Calculated properties

GGA-PBE predicts that ordered Si<sub>0.875</sub>Ge<sub>0.125</sub> [P-43m] has a bulk modulus of 85 GPa.
SCAN predicts that ordered Ga<sub>0.2</sub>In<sub>0.8</sub>P<sub>0.8</sub>As<sub>0.2</sub> [R3m] has an electron effective mass of 0.06 m_e.
GGA-PBEsol gives GeO<sub>6</sub>Si<sub>2</sub> [C222] (biaxial ε<sub>∥</sub> = +1.6%, (010) plane) a volume of 15.0 Å³/atom.
DFT-LDA predicts that W3MoO12 [P4mm] (at 8 GPa) (remark: doubtful: the gap is so narrow that the bands may be inverted) has a hole mass (harmonic mean over directions) of 1.583 m_e.
GW (G0W0@PBE) predicts that CaF2 [Fm-3m] (+1.2% biaxial strain in the (001) plane) has a computed smallest direct gap of 10.73 eV. In the lab, unstrained CaF2 (Fm-3m) shows a smallest direct gap of 12.1 eV (far-UV reflectance).
r2SCAN meta-GGA gives Al<sub>2</sub>C<sub>4</sub>Ta<sub>3</sub>Ti<sub>3</sub> [P-3m1] a formation energy of -0.85 eV/atom.
GGA-PBEsol predicts that zinc-blende ScN [F-43m] has a volume of 14.2 Å³/atom. Experiment gives ScN (Fm-3m) a volume of 10.94 Å³/atom (diffraction).
r²SCAN+D3(BJ) predicts that Be4I5Br3 [P1] has a longest distance from Be to its first shell of neighbours of 2.423 Å.